C6H5I2N (P212121): calculated and measured properties

Volume. Experiment gives 14.58 Å³/atom (200 K, diffraction). Calculations give 14.18 Å³/atom with CHGNet 0.3.0+D3(BJ) (machine-learned potential), 14.11 Å³/atom with rVV10, 14.54 Å³/atom with r2SCAN+D3(BJ)-ATM and 14.39 Å³/atom with r2SCAN+D3(BJ).